Pb2CdSn3Se6 [C2/m]; DFT-PBEsol; formation enthalpy: -0.47 eV atom⁻¹
Sc2GaN3 [Pmmn]; DFT (LDA); formation enthalpy: -1.67 eV atom⁻¹
TiV2CN2 [P3m1]; PET-OMat-S (machine-learned potential); formation enthalpy: -0.93 eV atom⁻¹
AlPO4 [Cmmm]; RPA@r2SCAN; formation enthalpy: -2.57 eV atom⁻¹; vs expt.: AlPO4 (berlinite, P3121): formation enthalpy -1733.9 kJ/mol (single crystal, 298 K)
LaAuAs [I41md]; SCAN+rVV10; formation enthalpy: -1.22 eV atom⁻¹
CaAlSiO4F [C2/c]; DFT-r2SCAN; formation enthalpy: -3.44 eV atom⁻¹; vs expt.: formation enthalpy -2733 kJ/mol (298.15 K, thermodynamic retrieval using the calorimetric entropy)
SbTe [I4/mmm]; DFT-HSE06; formation enthalpy: 0.05 eV atom⁻¹
CdAlAsS [R3m]; DFT-PBEsol; formation enthalpy: -0.57 eV atom⁻¹
CaLa2GeN [P4/mmm]; LDA+SOC (remark: doubtful: it includes the strain energy of another functional's geometry); formation enthalpy: -1.04 eV atom⁻¹
Hf2PtNi [Amm2]; DFT-PBEsol; formation enthalpy: -0.80 eV atom⁻¹
NaLiIn2Se4 [I-4]; SCAN (remark: doubtful: it includes the strain energy of another functional's geometry); formation enthalpy: -0.97 eV atom⁻¹
Hf2ZrRh [P4/mmm]; PET-OMat-S (machine-learned potential); formation enthalpy: -0.45 eV atom⁻¹
AgSbS [Pmn21]; PET-OMat-S (machine-learned potential); formation enthalpy: -0.03 eV atom⁻¹
Al4PBiSb2 [P-4m2]; DFT-HSE06; formation enthalpy: -0.27 eV atom⁻¹
In3Al2Sb2As3 [R3m]; SevenNet-l3i5 (machine-learned potential); formation enthalpy: -0.22 eV atom⁻¹
SiGe3S4Se4 [Imm2]; rev-vdW-DF2 (remark: doubtful: it includes the strain energy of another functional's geometry); formation enthalpy: -0.35 eV atom⁻¹
SrTiO3 [R-3c]; WC; formation enthalpy: -3.38 eV atom⁻¹; vs expt.: SrTiO3 (cubic, Pm-3m): formation enthalpy -1684 kJ/mol
Rh5Ir [P4/mmm]; MS-PBEl; formation enthalpy: -0.01 eV atom⁻¹
InGaAlN3 [P3m1]; BLYP (remark: doubtful: it includes the strain energy of another functional's geometry); formation enthalpy: -0.46 eV atom⁻¹
Sn2Te3 [P-3m1]; DFT-HSE06 (remark: doubtful: it includes the strain energy of another functional's geometry); formation enthalpy: -0.17 eV atom⁻¹
SrNiRuGe2 [I-4m2]; DFT-HSE06; formation enthalpy: -0.56 eV atom⁻¹
RuB [P63/mmc]; DFT-r2SCAN; formation enthalpy: -0.29 eV atom⁻¹
TiSnS2Se2 [Pm]; TM (remark: doubtful: it includes the strain energy of another functional's geometry); formation enthalpy: -0.84 eV atom⁻¹
SrAu2O2 [I41/amd]; DFT-PBEsol; formation enthalpy: -1.12 eV atom⁻¹
B4N3P [Cm]; DFT (LDA) (remark: doubtful: it includes the strain energy of another functional's geometry); formation enthalpy: -0.87 eV atom⁻¹
Zr3Pd5AuAl3 [Imm2]; PET-OMAD-S (machine-learned potential); formation enthalpy: -0.78 eV atom⁻¹
NiAl2 [Immm]; DFT (LDA) (remark: doubtful: it includes the strain energy of another functional's geometry); formation enthalpy: -0.43 eV atom⁻¹
Al3As2Sb [Pmn21]; PET-MAD-S 1.6 (machine-learned potential); formation enthalpy: -0.47 eV atom⁻¹
Zn2Al2Se3Te2 [P-3m1]; rVV10; formation enthalpy: -0.49 eV atom⁻¹
HfTiO4 [Pmn21]; DFT-HSE06 (remark: doubtful: it includes the strain energy of another functional's geometry); formation enthalpy: -3.40 eV atom⁻¹; vs expt.: HfTiO4 (orthorhombic alpha-PbO2 type, disordered, Pbcn): formation enthalpy -2034 kJ/mol (powder, 298 K, oxide-melt solution calorimetry with tabulated oxide enthalpies)
MoRu [P21/m]; DFT (LDA) (remark: doubtful: it includes the strain energy of another functional's geometry); formation enthalpy: 0.17 eV atom⁻¹
MoRu2IrAl2 [I4mm]; vdW-DF-cx; formation enthalpy: -0.54 eV atom⁻¹